Computed values

the Bethe-Salpeter equation (on r2SCAN's bands) run on NH4AgMoS4 (space group I-4) finished: total oscillator strength of the lowest bright exciton = 0.64 per nm³, singlet–triplet energy gap ΔE_ST = 210.4 meV, polarization-maximized oscillator strength of the lowest bright excitonic transition = 1.0 per nm³, Bethe-Salpeter binding energy E_b of the first singlet exciton = 0.724 eV, splitting between the lowest singlet and the lowest bright exciton = 191 meV, E(first non-dark singlet) − E(S_1) = 0.000 meV
r2SCAN+rVV10 run on PbPtF6 (space group R-3m) finished: ΔH_f = -2.0 eV/atom
r2SCAN+rVV10 run on AgCd2NbF6 (space group P-31m) finished: ΔH_f = -2.3 eV/atom
G₀W₀@r2SCAN (with r2SCAN's spin-orbit coupling added) run on CsBiF6 (space group R-3) finished: calculated direct QP gap (G₀W₀+SOC) = 7.54 eV, calculated energy of the minimum direct gap above E_g in G₀W₀ with SO coupling = 0.14 eV
GW (G₀W₀@r2SCAN) run on kyawthuite (BiSbO4) (space group C2/c), start: r²SCAN finished: calculated energy band gap = 4.4 eV
r2SCAN, for one domain at 0 K run on Sr2AlHO3 (space group I4mm) finished: magnitude of d_33 along [001] = 13.4 pC/N
r2SCAN+rVV10 run on KCl3 (space group P21/c) finished: net magnetization = 0.0 μ_B/atom
r2SCAN+rVV10 run on RbBaLaBr6 (space group P-6), spin-paired calculation finished: ΔH_f = -2.3 eV/atom
a calculation of effective masses (r2SCAN on HSE06's structure, without spin-orbit coupling) run on LiCdInS2 (space group P3m1) finished: smallest principal effective mass of holes = 0.20 m_0, largest principal effective mass of holes = 1.63 m_0, energy separation to the next band at the valence band maximum = 1.08 eV, minimum energy separation to the next conduction band for states near the CBM = 2.04 eV, smallest r²SCAN direct gap between the top two valence bands near the band edge = 0.98 eV
DFT (r2SCAN) run on LaGeSbO6 (space group P312) finished: volume = 13 A^3/atom
G₀W₀@r2SCAN run on K2Ti(BO3)2 (space group R-3m) finished: calculated difference between the direct and fundamental G0W0 band gaps without excitonic effects = 0.00 eV
r2SCAN's bands fitted to HSE06's (with spin-orbit coupling) run on NbCl4 (space group C2/m) finished: E_g of the adopted band structure in HSE06 with spin-orbit interaction = 2.02 eV
r2SCAN+rVV10 run on BeICl (space group C2/c) finished: net magnetization = 0.0 μ_B/atom
DFT (r2SCAN) run on LiTi2S4 (space group C2/m) finished: ρ = 3.04 g/cm³, decomposition energy (negative if stable) = -6 meV/atom, cohesive energy E_c = 4.86 eV/atom, total DOS at the Fermi energy = 0.44 per eV per atom
DFT (r2SCAN) run on Nb4CuSn2B (space group I4/mcm) finished: net magnetization = 0.0 μ_B/atom
DFT (r2SCAN) run on LaCd2SbO6 (space group R3) finished: electron effective mass for density of states calculations = 0.30 m_0, lightest principal electron mass = 0.30 m_0, effective electron mass m_n* in the direction of largest mass = 0.31 m_0, energy separation to the next conduction band at the CBM = 2.75 eV, m*_DOS,h = 7.74 m_0, smallest principal effective mass of holes = 2.43 m_0
r2SCAN, of the electrons alone, at long wavelengths run on NaSbSe2 (space group C2/c) finished: optical index n = 2.952, optical anisotropy Δn = 0.647
DFT (r2SCAN) run on Ba2OI2 (space group Ibam) finished: highest zone-centre vibrational wavenumber excluding the longitudinal-optical (LO) shift = 384 1/cm, phonon frequency ω of the strongest Raman-active mode with 120 < ω < 400 cm⁻¹ = 238 1/cm, differential Raman cross-section per unit volume of the most intense peak between 120 and 400 cm⁻¹ = 131.2 10⁻⁹ per cm and steradian, total Raman efficiency S_tot in the 120–400 cm⁻¹ window without LO lines = 303.8 10⁻⁹ per cm and steradian, peak area of the strongest Raman mode in the 120–400 cm⁻¹ region normalized to the area of the entire spectrum = 33 %
DFT (r2SCAN) run on CaNbO3(OH) (space group Pc) finished: ΔH_f = -2.7 eV/atom
DFT (r2SCAN) run on Ag2BiInTe4 (space group I-42m) finished: ε_∞ = 10.37
DFT (r2SCAN) run on CuBe4As3 (space group Ibca) finished: static dielectric constant ε_0 = 18
DFT (PBEsol) run on BaHg2Sb2 (space group I4/mmm) finished: volume = 30 A^3/atom
DFT (r2SCAN) run on Ac2MgSnO6 (space group R-3) finished: net magnetization = 0.0 μ_B/atom
r2SCAN+D4 run on Hg3AlOF7 (space group P3m1) finished: volume = 15 A^3/atom
Boltzmann equation in r2SCAN run on Li2ZnSiO4 (space group I-42m), temperature: 300 finished: r2SCAN BTE lattice thermal conductivity at 300 K, averaged over x, y and z = 19.22 W/mK, lattice thermal conductivity along the least conductive direction at 300 K (r2SCAN) = 11.77 W/mK, lattice thermal conductivity anisotropy κ_max/κ_min at 300 K (r2SCAN) = 1.9, mean relative phonon linewidth at 300 K (r2SCAN) = 1.0 %, Wigner coherence term as a fraction of the total lattice thermal conductivity at 300 K (r2SCAN, Boltzmann transport) = 2 %
DFT (r2SCAN) run on TlNbWO6 (space group R3m) finished: net magnetization = 0.0 μ_B/atom
r2SCAN+rVV10 run on PI3 (space group R-3) (remark: without LO-TO splitting) finished: highest optical phonon frequency at Γ = 298 1/cm
a model fitted to full electron-phonon transport (PBEsol, on bands fitted to HSE06's, with spin-orbit coupling) run on NaScS2 (space group P63/mmc), carriers: holes finished: optimal orientation-averaged p-type S²σ from a model fitted to full e-ph matrix elements = 3.5 μW/(cm K²)
DFT (r2SCAN) run on Sr2RuH5 (space group I4mm) finished: net magnetization = 0.1 μ_B/atom
DFT (r2SCAN) run on NbPO5 (space group P1) finished: volume = 14 A^3/atom; vs experiment: NbPO5 (P4/n): volume = 11.97 Å³/atom (diffraction)
r2SCAN+rVV10 run on BaNb4O6 (space group P4/mmm) finished: ΔH_f = -2.7 eV/atom
DFT (PBEsol) run on CsKS (space group Pnma) finished: dn_avg/dP = 16.58 10⁻³ per GPa, maximum stress-optic coefficient = 7.31 per TPa, highest AO figure of merit for longitudinal acoustic waves = 8.11 10⁻¹⁵ s³/kg, largest Brillouin scattering figure of merit n⁷p²/ρv = 137.7 10⁻⁹ m² s/kg